Calculated properties

- TiNb5W2Al4 in I4mm, +1.2% shear strain between [110] and [001]: MACE-MPA-0 (machine-learned potential) shear stress σ$_s$ 0.936 GPa
- ZnS in P63mc, +3% biaxial strain in the (0001) plane, other dimensions held: DFT (r2SCAN) static dielectric constant κ 9 [measured: unstrained ZnS (F-43m): static permittivity 8.9 (300 K, oscillator fit to infrared reflectivity)]
- Ga$_2$Al$_2$PSbAs$_2$ in Fmm2, #42: hybrid DFT (HSE06) m$_e$* 0.15 m_e
- CsRbAu2Te2Se4 in C2: OFR2 directional harmonic mean hole mass ⟨1/m$_h$*⟩⁻¹ 0.693 m_e
- La$_2$FeZnO$_6$ in R$\bar{3}$, #148, P = 10 GPa: hybrid DFT (HSE06) net magnetic moment μ 0.2 μ_B/atom
- SiC2N4 in Pn-3m: DFT (r2SCAN) unit-cell parameter a 6.641 angstrom, mass density 1.226 g cm⁻³, average nearest-neighbor distance 1.268 angstrom
- CV$_2$ in P$\bar{3}$m1, #164: GFN1-xTB (tight binding) (remark: without LO-TO splitting) highest Γ-point phonon frequency 424 cm^-1
- MgYCu4 in F-43m: DFT (r2SCAN) mass density 6.625 g cm⁻³, average nearest-neighbor distance 2.662 angstrom, unit-cell parameter a 7.168 angstrom, mean Cu-site bond distance (CN = 6) 2.534 angstrom